{"formula": "CdS", "sg": "P6_3mc", "measured": "CdS (F-43m): volume = 24.81 Å³/atom (diffraction)", "xc": "PBEsol+D3", "volume [A^3/atom]": 24.0}